formula; space group; system; method; remark; result; expt.
InGaAl2N4; Pm; -1.2% biaxial strain in the (010) plane; PET-MAD-S 1.6 (machine-learned potential); -; "energy difference ΔE with respect to the unstrained lattice 3.942 meV/atom; half-trace of the in-plane stress tensor (compression negative) -4.481 GPa"; -
ordered Ga₀.₂₅Al₀.₇₅N; #156; -; vdW-DF-cx; -; E_f -1.47 eV atom⁻¹; -
TiSnS₄; -; sheet; PBEsol; -; work function Φ 6.27 eV; -
GaS; #166; -1% uniaxial strain parallel to [11̄00]; LDA; -; volume per atom 20.8 Å³/atom; unstrained GaS (P63/mmc): volume = 21.57 Å³/atom (diffraction)
Pt₂Ni₂GeSi₃; #99; -; PBE; -; near-Fermi-level density of states (DOS, window half-width ≈ 0.2 eV) 0.276 states/eV per atom; -
K2NiF4-type Ba₂SnO₄; -; -; BLYP; -; volume per atom 17.9 Å³/atom; volume = 16.17 Å³/atom (diffraction)
AlB₂As₃; #36; at p = 16 GPa; RPBE; -; near-Fermi-level density of states (DOS, window half-width ≈ 0.4 eV) 0.051 states/eV per atom; -
Pb3SnNb2O9; P4/mmm; -; MACE-MPA-0 (machine-learned potential); without LO-TO splitting; highest-frequency Γ mode without LO–TO splitting 601 1/cm; -